Compound, Space group, Case, observed, Functional, Remark, Result
Ba2FeVO6, Pmm2, -4.5% biaxial strain in the (100) plane, -, DFT (r2SCAN), -, DOS within ~0.2 eV of EF 0.194 states/eV per atom; spin polarisation of the electronic states near the Fermi level -17.84 %; maximum site-projected spin moment 3.403 Bohr magnetons
ReO3, P6322, -3% biaxial strain in the (0001) plane, -, DFT (PBEsol), -, DOS within ~0.2 eV of EF 0.227 states/eV per atom; strain-induced change in total energy 19.24 meV/atom; average in-plane stress (σxx + σyy)/2 (tensile > 0) -9.173 GPa
Hf3NbN4, R-3m, -, -, revTPSS, -, DOS within ~0.2 eV of EF 0.339 states/eV per atom
trigonal WZrS3Se, P3m1, +2.4% isotropic strain within the (0001) plane, -, GFN1-xTB (tight binding), doubtful: it relaxed to a cell whose proportions differ from the given one's by over 8%, DOS within ~0.2 eV of EF 0.216 states/eV per atom; strain-induced change in total energy 12.84 meV/atom; average in-plane stress (σxx + σyy)/2 (tensile > 0) 4.185 GPa
rhombohedral Au2In3Sb, R3m, +2% isotropic strain within the (0001) plane, -, r²SCAN+D3(BJ), -, DOS within ~0.2 eV of EF 0.348 states/eV per atom
WC-type MoN, P-6m2, "+2% [1-100] uniaxial strain, lateral dimensions fixed", -, DFT (r2SCAN), -, "DOS within ~0.2 eV of EF 0.552 states/eV per atom; average Fermi velocity 6.218 10⁵ m/s; strain-induced change in total energy 7.543 meV/atom; σ (uniaxial, tension positive) 11.94 GPa"
monoclinic RuPdNi2Ge4, Pm, -, -, DFT (r2SCAN), -, DOS within ~0.2 eV of EF 0.326 states/eV per atom
NiSe, P63mc, -, -, DFT (PBEsol), -, DOS within ~0.2 eV of EF 0.996 states/eV per atom; average Fermi velocity 3.638 10⁵ m/s
tetragonal Sr2MoCrO6, P4/mmm, +2% isotropic strain within the (001) plane, -, DFT (r2SCAN), not the ground state, DOS within ~0.2 eV of EF 0.208 states/eV per atom; spin polarisation of the electronic states near the Fermi level -39.88 %; maximum site-projected spin moment 2.586 Bohr magnetons
Ti2V2Si3Ge, Pmm2, +3% uniaxial strain along [001], -, rSCAN, -, DOS within ~0.2 eV of EF 0.616 states/eV per atom
orthorhombic CoNi2Si6, Immm, -, -, DFT (PBE), -, DOS within ~0.2 eV of EF 0.148 states/eV per atom
CuPt-ordered GaAs0.5Sb0.5, R3m, -0.75% isotropic strain within the (0001) plane, -, DFT (r2SCAN), -, DOS within ~0.2 eV of EF 0.010 states/eV per atom; strain-induced change in total energy 1.390 meV/atom; average in-plane stress (σxx + σyy)/2 (tensile > 0) -1.092 GPa
cubic TaC, -, -, plasma energy 7.9 eV (fit to optical phase data), DFT (PBE), -, DOS within ~0.2 eV of EF 0.308 states/eV per atom; average Fermi velocity 9.820 10⁵ m/s; Drude plasma energy ħω_p averaged over directions 8.284 eV; ρ × λ (directional average) 6.971 10⁻¹⁶ Ω m²
orthorhombic RuAuAg2, Pmm2, -, -, DFT (PBEsol), -, DOS within ~0.2 eV of EF 0.723 states/eV per atom; average Fermi velocity 3.540 10⁵ m/s
NaCl-type HfC, -, -, "shear modulus 193 GPa (B1 NaCl), Young's modulus 464 GPa, C11 500 GPa, C12 114 GPa (B1 NaCl, 298 K), C44 180 GPa", revPBE, -, DOS within ~0.2 eV of EF 0.139 states/eV per atom; Voigt–Reuss–Hill shear modulus 182.5 GPa; aggregate Young's modulus Y (VRH) 436.0 GPa; elastic modulus C11 498.6 GPa; elastic modulus C12 107.1 GPa; elastic modulus C44 174.2 GPa
TiSnS2Se2, C2/m, +2% uniaxial strain along [010], -, DFT (LDA), -, DOS within ~0.2 eV of EF 0.303 states/eV per atom
WMo3N2, Imm2, -, -, LAK, -, DOS within ~0.2 eV of EF 0.515 states/eV per atom
rhombohedral Nb3V3Sn2, R32, +0.8% isotropic strain within the (0001) plane, -, DFT (PBE), -, DOS within ~0.2 eV of EF 1.292 states/eV per atom
cubic ThNi2, Fd-3m, -, -, DFT (PBEsol), -, DOS within ~0.2 eV of EF 0.966 states/eV per atom; Voigt–Reuss–Hill shear modulus 47.16 GPa; aggregate Young's modulus Y (VRH) 127.8 GPa; elastic modulus C11 196.3 GPa; elastic modulus C12 122.6 GPa; elastic modulus C44 55.61 GPa
rhombohedral Ti4CN3, R-3m, +3% isotropic strain within the (0001) plane, -, DFT (PBEsol), -, DOS within ~0.2 eV of EF 0.385 states/eV per atom; strain-induced change in total energy 29.52 meV/atom; average in-plane stress (σxx + σyy)/2 (tensile > 0) 16.11 GPa
PbSnGeTe4, -, two-dimensional (2D) nanosheet, -, DFT (PBEsol), -, DOS within ~0.2 eV of EF 0.521 states/eV per atom
tetragonal HfNbO4, P-4m2, -, -, DFT (PBE), -, DOS within ~0.2 eV of EF 0.658 states/eV per atom
Sc3V3Bi2, Amm2, at 1 GPa, -, DFT (PBE), doubtful, DOS within ~0.2 eV of EF 1.165 states/eV per atom
face-centered cubic Pb, -, -, plasma energy 7.36 eV (Drude fit by eye to infrared optical constants), DFT (LDA), -, DOS within ~0.2 eV of EF 0.494 states/eV per atom; average Fermi velocity 14.15 10⁵ m/s; Drude plasma energy ħω_p averaged over directions 9.415 eV; ρ × λ (directional average) 8.035 10⁻¹⁶ Ω m²
Cr3PbP, P-421m, on the lattice of Cr3SnP, -, r²SCAN+rVV10, doubtful, DOS within ~0.2 eV of EF 0.443 states/eV per atom; spin polarisation of the electronic states near the Fermi level 47.06 %; maximum site-projected spin moment 3.169 Bohr magnetons
zinc-blende NbN, -, -, -, SCAN, -, DOS within ~0.2 eV of EF 0.690 states/eV per atom; average Fermi velocity 3.948 10⁵ m/s
hexagonal TiMoN2, P63/mmc, -, -, revPBE, -, DOS within ~0.2 eV of EF 0.594 states/eV per atom
C54 TiSi2, -, -1.2% strain applied along the [010] axis, -, PW91, "doubtful: the average over energy may be far from the value at the Fermi level itself, and can even change the other way", DOS within ~0.2 eV of EF 0.369 states/eV per atom
tetragonal HfSiTe, P4/nmm, -, -, PBE+D3(BJ), doubtful, DOS within ~0.2 eV of EF 0.135 states/eV per atom
orthorhombic SnHgSTe, Pmn21, -, -, DFT (LDA), -, DOS within ~0.2 eV of EF 0.091 states/eV per atom
cubic Ta3SiC4, P-43m, applied [001]–[110] shear of +2.25%, -, DFT (PBE), -, DOS within ~0.2 eV of EF 0.541 states/eV per atom; strain-induced change in total energy 1.849 meV/atom; shear stress 1.991 GPa
orthorhombic Cu4Ag2GaSn, Amm2, +2% biaxial (010) strain at constant perpendicular cell length, -, DFT (r2SCAN), -, DOS within ~0.2 eV of EF 0.264 states/eV per atom; strain-induced change in total energy 8.681 meV/atom; average in-plane stress (σxx + σyy)/2 (tensile > 0) 4.430 GPa